First-principles data

Q: What does r2SCAN give for InAu2Ca3 (P4/mmm)?
A: The atomic volume is 25.1 Å³/atom.

In the lab, TlPF6 (Pa-3) shows a volume of 15.64 Å³/atom (diffraction).
Q: What does r2SCAN give for TlPF6 (thallium hexafluorophosphate) (R-3m)?
A: The atomic volume is 14.7 Å³/atom.

Q: What does PBE give for PtY (Pm-3m)?
A: The atomic volume is 21.4 Å³/atom.

Task: estimate the r2SCAN result for Sr2LaOsO6 (P-1).
Answer: atomic volume 14.7 Å³/atom

Q: What does r2SCAN give for LuW4N (I4/mmm)?
A: The atomic volume is 15.0 Å³/atom.

Q: What does HSE06 give for Cs2As2OF10 (P21/m)?
A: The atomic volume is 18.8 Å³/atom.

Task: estimate the HSEsol result for AlLiPoTe (I212121).
Answer: atomic volume 30.6 Å³/atom

Q: What does PBE give for Ni3CsS4 (P6/mmm)?
A: The atomic volume is 24.5 Å³/atom.

Task: estimate the r2SCAN+D3 result for C2H3N2S2 (P1).
Answer: atomic volume 14.0 Å³/atom

Task: estimate the r2SCAN+rVV10 result for AgBiSiTe4 (I-4).
Answer: atomic volume 30.5 Å³/atom

Task: estimate the r2SCAN result for ThZnSmN3 (R3m).
Answer: atomic volume 17.6 Å³/atom

Experimentally, TaInSr2O6 (C2/m) has a volume of 13.61 Å³/atom (diffraction).
Task: estimate the r2SCAN result for TaInSr2O6 (R3).
Answer: atomic volume 14.7 Å³/atom

Task: estimate the r2SCAN+rVV10 result for BiAuRb (Imma).
Answer: atomic volume 34.5 Å³/atom

Task: estimate the r2SCAN+U result for Mn2Pr2O7 (Fd-3m).
Answer: atomic volume 12.2 Å³/atom

Experimentally, SnTi2 (P63/mmc) has a volume of 17.81 Å³/atom (diffraction).
Q: What does r2SCAN give for SnTi2 (P63/mmc)?
A: The atomic volume is 18.2 Å³/atom.

Q: What does r2SCAN give for BeK2ICl3 (P21)?
A: The atomic volume is 31.2 Å³/atom.